First-principles data

According to DFT-PBEsol, Li3AgAl4O8 [R-3m] has a cell volume per atom of 10.2 Å^3/atom.
According to r2SCAN+D3(BJ), AlSbSe2Te [P3m1] has a cell volume per atom of 25.5 Å^3/atom.
According to DFT-PBEsol, TaNb3C2N2 [P3m1] has a cell volume per atom of 11.0 Å^3/atom.
At the vdW-DF-cx level, Ca4ZnS5 [R-3m] shows a theoretical min. direct gap of 2.817 eV.
At the DFT (LDA) level, K2Au2HfTe4 [C222] shows a photon energy at which the absorption coefficient reaches 10 μm⁻¹ of 1.523 eV, a reflectance at 589 nm of 38.26 %, a refractive index at 589 nm of 3.397, an optical constant k at λ = 589 nm of 1.636, a refractive index at 193 nm of 1.560 and an optical constant k at λ = 193 nm of 1.906.
Experiment gives unstrained Mn5Ge3 (hexagonal D8_8 Mn5Si3-type, P63/mcm) an ordered moment of 2.6 μB (for Mn, magnetometry). At the DFT-r2SCAN level, hexagonal Mn5Ge3 [P6_3/mcm] (+1.2% biaxial strain in the (0001) plane) shows a DOS within ~0.4 eV of EF of 0.415 states/eV per atom, a spin polarisation near the Fermi level of -20.81 % and a maximum local spin moment of 3.406 μ_B.
According to DFT-PBEsol, TaNiCo2 [P4/mmm] has an average Fermi velocity of 2.359 10⁵ m/s, a maximum local spin moment of 0.386 μ_B, a MAE (positive for easy axis) of -0.001 meV/atom, a Ku of -0.015 MJ/m³ and an orbital magnetic moment of the most magnetic element of 0.019 μ_B.
At the HISS level, Ta2Co9Ni [P4/mmm] (remark: doubtful: the cell isn't fully relaxed) shows a DOS within ~0.4 eV of EF of 0.339 states/eV per atom, a spin polarisation near the Fermi level of 20.08 % and a maximum local spin moment of 2.288 μ_B.
According to MACE-MPA-0 (machine-learned potential), Sr2SnRuO6 [C2/m] has a cell volume per atom of 13.3 Å^3/atom.
In the lab, SiC (R3m) shows a volume of 10.33 Å³/atom (diffraction). At the DFT-PBEsol level, SiC [P-4m2] shows a cell volume per atom of 10.5 Å^3/atom.
According to MACE-MPA-0 (machine-learned potential), Sr2AuIn [Amm2] has a cell volume per atom of 33.1 Å^3/atom.
According to vdW-DF2, PdCuAuIn [Pmmm] has a cell volume per atom of 18.6 Å^3/atom.
According to PBEsol+DMFT, Fe9Al2Ga [C2/m] (C2/m order) has a largest long-lived d-shell local moment in the paramagnetic state of 2.227 μ_B and a highest instantaneous on-site magnetic moment of the d electrons of 2.548 μ_B.
At the SevenNet-l3i5 (machine-learned potential) level, KOH [R3m] (remark: doubtful: the cell is unstable against strain in DFT) shows a shear modulus (VRH average) of 5.67 GPa, a Hill Young's modulus EH of 15.29 GPa, a C11 of 31.58 GPa, a C12 of 27.63 GPa, a C13 of 9.97 GPa and a C33 of 15.28 GPa.
According to SevenNet-l3i5 (machine-learned potential), NiAgB2F8 [P-3m1] has a cell volume per atom of 14.5 Å^3/atom.
Experimentally, BiOBr (P4/nmm) has a volume of 20.64 Å³/atom (diffraction). According to optB88-vdW, tetragonal BiOBr has a cell volume per atom of 21.7 Å^3/atom.
According to BEEF-vdW, GaBPAs [R3m] (+1.2% biaxial strain in the (0001) plane) has a lowest q = 0 optical phonon frequency ν_opt (minus sign if imaginary) of 99.74 cm-1.
At the r2SCAN+D3(BJ) level, InSeCl [Pmmn] shows a heat of formation of -0.98 eV/atom.
According to mBEEF, ScFeC2 [P4/nmm] (remark: doubtful) has a cell volume per atom of 10.3 Å^3/atom.
As measured, CuFeO2 (delafossite, rhombohedral, R-3m) has a saturation moment per atom of 1.25 μB (powder, in a saturating field, 8 K, pulsed-field magnetization). At the AM05+U level, CuFeO2 [P6_3/mmc] (spins up-up-down-down) (remark: doubtful: it relaxed to a cell whose proportions differ from the given one's by over 8%) shows a magnetic moment per atom of 0.00 Bohr magnetons per atom.
According to vdW-DF3-opt1, Ru9Ni [P-6m2] (-2.4% biaxial strain in the (0001) plane) has a DOS within ~0.2 eV of EF of 0.888 states/eV per atom.
According to PBEsol+D3, Cs2SiS3 [C2/m] (+1% uniaxial strain along [100]) has a theoretical bandgap energy of 2.87 eV.
According to SCAN, HSbS2 [C2/m] (remark: doubtful: it includes the strain energy of another functional's geometry) has a heat of formation of -0.23 eV/atom.
At the RPA@r2SCAN level, ordered Mg0.75Cd0.25O [Pmmm] shows a heat of formation of -2.53 eV/atom.
As measured, CaGe2O5 (P1) has a volume of 11.28 Å³/atom (diffraction). According to PET-OMat-S+D3(BJ) (machine-learned potential), monoclinic CaGe2O5 has a cell volume per atom of 11.6 Å^3/atom.
According to DFT-PBEsol, TiFeCoIn [F-43m] has a bulk modulus B0 of 190 GPa.
According to MS1, U2Mn [P6/mmm] has a DOS within ~0.2 eV of EF of 1.420 states/eV per atom, an average Fermi velocity of 2.422 10⁵ m/s, a spin polarisation near the Fermi level of 18.12 % and a maximum local spin moment of 2.522 μ_B.
According to OFR2, TiPt2Si6 [P-3m1] has a heat of formation of -0.34 eV/atom.
According to GW (G0W0 from PBEsol), β-acetonitrile (C2H3N) (at 2 GPa) has a theoretical bandgap energy of 9.79 eV.
According to DFT-r2SCAN, Mn4Co8SnPb3 [Pm-3m] (+1.6% uniaxial strain along [001], other dimensions held) has a magnetic moment per atom of 1.35 Bohr magnetons per atom.
As measured, CdSe (α, P63mc) has a formation enthalpy of -142 kJ/mol (298.15 K, third-law evaluation of vapour pressures, Knudsen torsion effusion). At the DFT-PBEsol level, CdSe [P6_3/mmc] (started as C2/m) (remark: doubtful: it includes the strain energy of another functional's geometry) shows a heat of formation of -0.48 eV/atom.
According to rev-vdW-DF2, TiSn2S2Te2Se2 [C2/m] (-2% biaxial strain in the (100) plane) has a cell volume per atom of 25.5 Å^3/atom.